r2SCAN+rVV10 shifted to the HSE06 gap gives C₆H₄N₈O₃ (C2/c, No. 15) a RI (long-wavelength limit) of 1.81, a clamped-ion dielectric permittivity ε(∞) of 3.28, a real part of the complex refractive index at 589 nm of 1.87, a long-wavelength Δn of 0.525, a Δn(589 nm) of 0.598 and an Abbe number (ν_d) of 17.

r2SCAN+rVV10 shifted to the HSE06 gap predicts that KIn2AcBr6 (R3) has a RI (long-wavelength limit) of 1.93, a clamped-ion dielectric permittivity ε(∞) of 3.73, a real part of the complex refractive index at 589 nm of 2.01, a long-wavelength Δn of 0.026, a Δn(589 nm) of 0.029 and an Abbe number (ν_d) of 16.

r2SCAN+rVV10 shifted to the HSE06 gap gives Sr₅Bi₃H (I4/mcm, No. 140) a RI (long-wavelength limit) of 3.16, a clamped-ion dielectric permittivity ε(∞) of 9.99, a real part of the complex refractive index at 589 nm of 3.86, a long-wavelength Δn of 0.063, a Δn(589 nm) of 0.346 and an absorption threshold for vertical transitions at α = 1 μm⁻¹ of 1.41 eV.

r2SCAN+rVV10 shifted to the HSE06 gap predicts that KAg₂AsSe₃S (Cm, No. 8) has a RI (long-wavelength limit) of 2.64, a clamped-ion dielectric permittivity ε(∞) of 6.98, a real part of the complex refractive index at 589 nm of 3.26, a long-wavelength Δn of 0.288, a Δn(589 nm) of 0.636 and an absorption threshold for vertical transitions at α = 1 μm⁻¹ of 2.04 eV.

r2SCAN shifted to the HSE06 gap gives Bi₄(BO₃)₄(O₂) (P1̄, No. 2) a RI (long-wavelength limit) of 1.88, a clamped-ion dielectric permittivity ε(∞) of 3.52, a real part of the complex refractive index at 589 nm of 1.92, a long-wavelength Δn of 0.075, a Δn(589 nm) of 0.089 and an Abbe number (ν_d) of 25.

r2SCAN shifted to the HSE06 gap gives NaPb₂GaO₆ (R3, No. 146) a RI (long-wavelength limit) of 2.31, a clamped-ion dielectric permittivity ε(∞) of 5.35, a real part of the complex refractive index at 589 nm of 2.66, a long-wavelength Δn of 0.065, a Δn(589 nm) of 0.058 and an absorption threshold for vertical transitions at α = 1 μm⁻¹ of 1.89 eV.

r2SCAN+rVV10 shifted to the HSE06 gap predicts that K₃Tl₄InBr₈ (R3̄m, No. 166) has a RI (long-wavelength limit) of 2.01, a clamped-ion dielectric permittivity ε(∞) of 4.04, a real part of the complex refractive index at 589 nm of 2.12, a long-wavelength Δn of 0.007, a Δn(589 nm) of 0.007 and an absorption threshold for vertical transitions at α = 1 μm⁻¹ of 2.70 eV.

r2SCAN+U shifted to the HSE06 gap gives Cs₃Hg₂NiF₉ (P3̄m1, No. 164) a RI (long-wavelength limit) of 1.67, a clamped-ion dielectric permittivity ε(∞) of 2.79, a real part of the complex refractive index at 589 nm of 1.70, a long-wavelength Δn of 0.002, a Δn(589 nm) of 0.002 and an Abbe number (ν_d) of 36.

r2SCAN shifted to the HSE06 gap gives Cs₂ZnH₄ (Pnma, No. 62) a RI (long-wavelength limit) of 1.75, a clamped-ion dielectric permittivity ε(∞) of 3.05, a real part of the complex refractive index at 589 nm of 1.79, a long-wavelength Δn of 0.001, a Δn(589 nm) of 0.002 and an Abbe number (ν_d) of 24.

r2SCAN+U shifted to the HSE06 gap predicts that K2NiF4 (I4/mmm) has a RI (long-wavelength limit) of 1.46, a clamped-ion dielectric permittivity ε(∞) of 2.14, a real part of the complex refractive index at 589 nm of 1.47, a long-wavelength Δn of 0.003, a Δn(589 nm) of 0.004 and an Abbe number (ν_d) of 77. Measurements on it find a refractive index of 1.432 (powder, at 589 nm, grain immersion in white light).

r2SCAN shifted to the HSE06 gap gives CsC₂N₇O₆ (P1̄, No. 2) a RI (long-wavelength limit) of 1.68, a clamped-ion dielectric permittivity ε(∞) of 2.82, a real part of the complex refractive index at 589 nm of 1.71, a long-wavelength Δn of 0.130, a Δn(589 nm) of 0.145 and an Abbe number (ν_d) of 27.

r2SCAN+rVV10 shifted to the HSE06 gap gives K2PbI2F2 (I4/mmm) a RI (long-wavelength limit) of 1.90, a clamped-ion dielectric permittivity ε(∞) of 3.60, a real part of the complex refractive index at 589 nm of 1.97, a long-wavelength Δn of 0.299, a Δn(589 nm) of 0.367 and an Abbe number (ν_d) of 18.

r2SCAN+U shifted to the HSE06 gap predicts that RbMn4(PO4)3 (Pnnm) has a RI (long-wavelength limit) of 1.65, a clamped-ion dielectric permittivity ε(∞) of 2.73, a real part of the complex refractive index at 589 nm of 1.67, a long-wavelength Δn of 0.012, a Δn(589 nm) of 0.013 and an Abbe number (ν_d) of 61.

r2SCAN shifted to the HSE06 gap + spin-orbit coupling gives Sc₂Te₃ (scandium(III) telluride) (P2₁/m, No. 11) a RI (long-wavelength limit) of 3.30, a clamped-ion dielectric permittivity ε(∞) of 10.9, a real part of the complex refractive index at 589 nm of 3.82, a long-wavelength Δn of 0.220, a Δn(589 nm) of 0.163 and an absorption threshold for vertical transitions at α = 1 μm⁻¹ of 1.00 eV.

r2SCAN shifted to the HSE06 gap gives RbY(SeO3)Cl2 (P-1) a RI (long-wavelength limit) of 1.65, a clamped-ion dielectric permittivity ε(∞) of 2.74, a real part of the complex refractive index at 589 nm of 1.68, a long-wavelength Δn of 0.053, a Δn(589 nm) of 0.057 and an Abbe number (ν_d) of 43.

r2SCAN+rVV10 shifted to the HSE06 gap predicts that C₈H₁₀ClNO₃ (P1̄, No. 2) has a RI (long-wavelength limit) of 1.79, a clamped-ion dielectric permittivity ε(∞) of 3.22, a real part of the complex refractive index at 589 nm of 1.86, a long-wavelength Δn of 0.509, a Δn(589 nm) of 0.613 and an Abbe number (ν_d) of 14.

r2SCAN+rVV10 shifted to the HSE06 gap predicts that C7H8Cl2O4 (C2) has a RI (long-wavelength limit) of 1.62, a clamped-ion dielectric permittivity ε(∞) of 2.63, a real part of the complex refractive index at 589 nm of 1.64, a long-wavelength Δn of 0.207, a Δn(589 nm) of 0.221 and an Abbe number (ν_d) of 51.

r2SCAN+rVV10 shifted to the HSE06 gap predicts that PbGeTe2 (R-3m) has a RI (long-wavelength limit) of 5.86, a clamped-ion dielectric permittivity ε(∞) of 34.3, a real part of the complex refractive index at 589 nm of 5.44, a long-wavelength Δn of 0.192, a Δn(589 nm) of 0.007 and an absorption threshold for vertical transitions at α = 1 μm⁻¹ of 1.03 eV.

r2SCAN shifted to the HSE06 gap gives LiSc₂TaN₄ (Fmm2, No. 42) a RI (long-wavelength limit) of 2.82, a clamped-ion dielectric permittivity ε(∞) of 7.98, a real part of the complex refractive index at 589 nm of 3.10, a long-wavelength Δn of 0.113, a Δn(589 nm) of 0.218 and an absorption threshold for vertical transitions at α = 1 μm⁻¹ of 2.08 eV.

r2SCAN+U shifted to the HSE06 gap predicts that Na2Fe(CO3)(SO4) (P21/m) has a RI (long-wavelength limit) of 1.57, a clamped-ion dielectric permittivity ε(∞) of 2.47, a real part of the complex refractive index at 589 nm of 1.59, a long-wavelength Δn of 0.089, a Δn(589 nm) of 0.096 and an Abbe number (ν_d) of 54.

r2SCAN+rVV10 shifted to the HSE06 gap predicts that NaFeS2 (C2/m) has a RI (long-wavelength limit) of 2.36, a clamped-ion dielectric permittivity ε(∞) of 5.58, a real part of the complex refractive index at 589 nm of 2.63, a long-wavelength Δn of 0.332, a Δn(589 nm) of 0.445 and an absorption threshold for vertical transitions at α = 1 μm⁻¹ of 2.66 eV.

r2SCAN shifted to the HSE06 gap predicts that AcGaRuO6 (P-31c) has a RI (long-wavelength limit) of 2.50, a clamped-ion dielectric permittivity ε(∞) of 6.24, a real part of the complex refractive index at 589 nm of 2.53, a long-wavelength Δn of 0.214, a Δn(589 nm) of 0.345 and an absorption threshold for vertical transitions at α = 1 μm⁻¹ of 1.58 eV.

r2SCAN+rVV10 shifted to the HSE06 gap gives (C4H8N10)Cl2·2H2O (P-1) a RI (long-wavelength limit) of 1.76, a clamped-ion dielectric permittivity ε(∞) of 3.09, a real part of the complex refractive index at 589 nm of 1.82, a long-wavelength Δn of 0.436, a Δn(589 nm) of 0.537 and an Abbe number (ν_d) of 14.

r2SCAN+rVV10 shifted to the HSE06 gap predicts that AuSe₄S₂Br₂ (P1̄, No. 2) has a RI (long-wavelength limit) of 3.03, a clamped-ion dielectric permittivity ε(∞) of 9.16, a real part of the complex refractive index at 589 nm of 3.18, a long-wavelength Δn of 0.795, a Δn(589 nm) of 0.857 and an absorption threshold for vertical transitions at α = 1 μm⁻¹ of 1.11 eV.

r2SCAN shifted to the HSE06 gap gives Hf₂CoRhBi₂ (Pm, No. 6) a RI (long-wavelength limit) of 4.20, a clamped-ion dielectric permittivity ε(∞) of 17.6, a real part of the complex refractive index at 589 nm of 5.37, a long-wavelength Δn of 0.007, a Δn(589 nm) of 0.076 and an absorption threshold for vertical transitions at α = 1 μm⁻¹ of 1.15 eV.

r2SCAN shifted to the HSE06 gap gives ZrH₂Po (R3m, No. 160) a RI (long-wavelength limit) of 4.51, a clamped-ion dielectric permittivity ε(∞) of 20.4, a real part of the complex refractive index at 589 nm of 3.21, a long-wavelength Δn of 0.834, a Δn(589 nm) of 1.449 and an absorption threshold for vertical transitions at α = 1 μm⁻¹ of 1.03 eV.

r2SCAN+rVV10 shifted to the HSE06 gap gives TlCuThSe₃ (Cmcm, No. 63) a RI (long-wavelength limit) of 2.79, a clamped-ion dielectric permittivity ε(∞) of 7.77, a real part of the complex refractive index at 589 nm of 3.09, a long-wavelength Δn of 0.165, a Δn(589 nm) of 0.222 and an absorption threshold for vertical transitions at α = 1 μm⁻¹ of 2.58 eV.

r2SCAN+rVV10 shifted to the HSE06 gap predicts that CsRu(NH3)6(ClO4)2Cl2 (R-3) has a RI (long-wavelength limit) of 1.60, a clamped-ion dielectric permittivity ε(∞) of 2.56, a real part of the complex refractive index at 589 nm of 1.61, a long-wavelength Δn of 0.006, a Δn(589 nm) of 0.007 and an Abbe number (ν_d) of 61.

r2SCAN shifted to the HSE06 gap predicts that K₅UO₆ (C2/m, No. 12) has a RI (long-wavelength limit) of 2.00, a clamped-ion dielectric permittivity ε(∞) of 4.01, a real part of the complex refractive index at 589 nm of 2.00, a long-wavelength Δn of 0.016, a Δn(589 nm) of 0.510 and an absorption threshold for vertical transitions at α = 1 μm⁻¹ of 1.06 eV.

r2SCAN+rVV10 shifted to the HSE06 gap predicts that Na3Bi2ScTe6 (C2/m) has a RI (long-wavelength limit) of 3.26, a clamped-ion dielectric permittivity ε(∞) of 10.7, a real part of the complex refractive index at 589 nm of 4.25, a long-wavelength Δn of 0.439, a Δn(589 nm) of 1.218 and an absorption threshold for vertical transitions at α = 1 μm⁻¹ of 2.27 eV.

r2SCAN+rVV10 shifted to the HSE06 gap predicts that Cs₂CuSbCl₆ (Fm3̄m, No. 225) has a RI (long-wavelength limit) of 2.24, a clamped-ion dielectric permittivity ε(∞) of 5.04, a real part of the complex refractive index at 589 nm of 2.52, an absorption threshold for vertical transitions at α = 1 μm⁻¹ of 2.83 eV, a computed onset energy in excess of the band gap E_g of 1.17 eV and an absorption threshold for vertical transitions at α = 10 μm⁻¹ of 2.83 eV.

r2SCAN shifted to the HSE06 gap gives CrCmO₄Cl (C2/m, No. 12) a RI (long-wavelength limit) of 2.15, a clamped-ion dielectric permittivity ε(∞) of 4.61, a real part of the complex refractive index at 589 nm of 2.27, a long-wavelength Δn of 0.159, a Δn(589 nm) of 0.184 and an Abbe number (ν_d) of 10.